DFT results

r²SCAN gives rhombohedral LaCu2Al (R-3m) a density of electronic states g(E) within roughly 0.2 eV on either side of the Fermi level of 0.693 states/eV per atom and a mean Fermi velocity ⟨vF⟩ of 4.007 10⁵ m/s.

PBEsol predicts that hexagonal KAs4O6Cl (P6/mmm) has an average volume per atom of 17.8 A^3/atom. Experimentally, it has a volume of 17.68 Å³/atom (diffraction).

vdW-DF-C09 gives orthorhombic TaPt2 (Cmcm) (remark: doubtful: it includes the strain energy of another functional's geometry) an enthalpy of formation of -0.76 eV per atom.

PBEsol+D3 gives CsRbS (P42/mmc) a me* of 0.35 m_e.

HSE06 gives rhombohedral LiRuBr6 (R-3) (remark: not the ground state) a G_VRH of 6.34 GPa, a modulus of elasticity (Hill average) of 16.40 GPa, an elastic stiffness coefficient c11 of 21.28 GPa, an elastic stiffness coefficient c12 of 7.28 GPa, an elastic stiffness coefficient c13 of 8.41 GPa and an elastic stiffness coefficient c33 of 29.71 GPa.

PET-MAD-S 1.6 (machine-learned potential) gives ZnIn3PTe4 (P1) an enthalpy of formation of -0.49 eV per atom.

HSE06 gives monoclinic Sc2GaN3 (C2/c) a calculated E_gap of 2.07 eV.

OFR2 predicts that hexagonal Ti2RhPtZn2 (P-6m2) has a density of electronic states g(E) within roughly 0.2 eV on either side of the Fermi level of 0.825 states/eV per atom.

MACE-MPA-0 (machine-learned potential) gives tetragonal Ti2Ag (I4/mmm) (uniaxial strain ε = -1% along [100]) a lowest optical-branch frequency at the BZ center (negative for an imaginary mode) of 111.9 cm-1.

PBEsol predicts that hexagonal SrNi (P6_3/mmc) (lattice fixed to that of BaNi) has a largest local spin magnetic moment μ_spin of 0.024 μB.

PET-MAD-S 1.6 (machine-learned potential) predicts that tetragonal CsIn2ClBr2 (I4/mmm) has an average volume per atom of 38.6 A^3/atom.

LDA gives hexagonal Y3PdAl3Ge2 (P-62m) an enthalpy of formation of -0.90 eV per atom.

r²SCAN predicts that trigonal Cd2SeTe (P3m1) has an enthalpy of formation of -0.64 eV per atom.

MACE-MPA-0 (machine-learned potential) predicts that tetragonal Li2CdBr4 (P-42m) has a G_VRH of 5.38 GPa, a modulus of elasticity (Hill average) of 14.04 GPa, an elastic stiffness coefficient c11 of 14.69 GPa, an elastic stiffness coefficient c12 of 8.70 GPa, an elastic stiffness coefficient c13 of 11.34 GPa and an elastic stiffness coefficient c33 of 17.89 GPa.

PBEsol gives Be2Zn3S4Te (R3m) a calculated E_gap of 1.40 eV.

r²SCAN gives orthorhombic ScTiW (Imma) an enthalpy of formation of 0.17 eV per atom.

Stillinger-Weber (force field) gives monoclinic Cd5ZnSeS3Te2 (Cm) (biaxial ε∥ = -3%, (010) plane) (remark: without LO-TO splitting) a maximum zone-center phonon frequency (no LO-TO splitting) of 418 cm-1.

r²SCAN+rVV10 gives rhombohedral Sb2S2Se (R3m) a me* of 0.26 m_e.

HSE06 gives B3 beryllium selenide (under +3.38% shear between [001] and [110]) a calculated E_gap of 3.38 eV. When unstrained BeSe (adamantine, F-43m) is measured, the band gap is 4.3 eV (300 K).

LDA predicts that Co4AsP3SeS3 (R3) (remark: doubtful: it includes the strain energy of another functional's geometry) has an enthalpy of formation of -0.69 eV per atom.

PBEsol predicts that hexagonal Y3LiAl3Ge2 (P-62m) has an average volume per atom of 19.5 A^3/atom.

r²SCAN gives monoclinic Sc3Al3PNO6 (Cm) an average distance between N and its 4 nearest neighbours of 2.017 Å and an average distance between P and its 4 nearest neighbours of 2.389 Å.

SevenNet-l3i5 (machine-learned potential) gives cubic Zr3TiC (Pm-3m) an enthalpy of formation of -0.27 eV per atom.

r²SCAN predicts that HfPdGe (F-43m) has a ρ_calc of 10.51 g cm⁻³, an average nearest-neighbour interatomic distance of 2.637 Å, a lattice parameter a of 6.091 Å and a Hf-site bond length averaged over the 4 nearest neighbours of 2.637 Å.